{"formula": "GeSi3", "sg": "P-4m2", "case": "+1% biaxial strain in the (100) plane", "xc": "DFT-PBEsol", "atomic volume [Å³/atom]": 20.9}
{"formula": "ordered Ba₀.₅Ca₀.₅TiO₃", "sg": "Imm2", "case": "(100)-plane biaxial strain: +1%", "xc": "DFT-PBEsol", "atomic volume [Å³/atom]": 12.4}
{"formula": "InFeSeTe", "sg": "P3m1", "xc": "rev-vdW-DF2", "atomic volume [Å³/atom]": 25.5}
{"formula": "CdCuO₂", "sg": "P4/mmm", "xc": "DFT (LDA)", "atomic volume [Å³/atom]": 10.9}
{"formula": "InGe₂TaTe₈", "sg": "Cm", "xc": "PBE+D3(BJ)", "atomic volume [Å³/atom]": 28.2}
{"formula": "AlGaP2", "sg": "R3m", "xc": "GFN1-xTB (tight binding)", "atomic volume [Å³/atom]": 21.9}
{"formula": "LaYAl2O6", "sg": "I-42m", "case": "+1.2% uniaxial strain along [110]", "xc": "DFT-PBEsol", "atomic volume [Å³/atom]": 10.5}
{"formula": "Bi₅AsSe₃Te₃", "sg": "P3m1", "case": "(0001)-plane biaxial strain: +2%", "xc": "GFN1-xTB (tight binding)", "atomic volume [Å³/atom]": 27.8}
{"formula": "W2V5N7", "sg": "P-6m2", "xc": "PET-OMat-S (machine-learned potential)", "atomic volume [Å³/atom]": 9.2}
{"formula": "HfGeO₄", "sg": "Cmmm", "xc": "PBE+U", "atomic volume [Å³/atom]": 11.3, "experimental value": "HfGeO4 (I41/a): volume = 10.34 Å³/atom (diffraction)"}
{"formula": "LiBiF₄", "sg": "R3̄m", "xc": "PBE+D3", "atomic volume [Å³/atom]": 14.1, "experimental value": "LiBiF4 (I41/a): volume = 13.25 Å³/atom (diffraction)"}
{"formula": "MgAl", "sg": "Fd3̄m", "xc": "DFT-PBEsol", "atomic volume [Å³/atom]": 19.1}
{"formula": "CoNi₂B₃", "sg": "C2/m", "xc": "DFT-PBEsol", "atomic volume [Å³/atom]": 7.8}
{"formula": "HgLi₃", "sg": "I4/mmm", "xc": "DFT-PBE", "atomic volume [Å³/atom]": 17.4, "experimental value": "HgLi3 (Fm-3m): volume = 17.65 Å³/atom (diffraction)"}
{"formula": "In₆P₄AsSb", "sg": "Cm", "xc": "SevenNet-0 (machine-learned potential)", "atomic volume [Å³/atom]": 28.4}
{"formula": "AlBNSb", "sg": "R3m", "xc": "DFT-r2SCAN", "atomic volume [Å³/atom]": 14.5}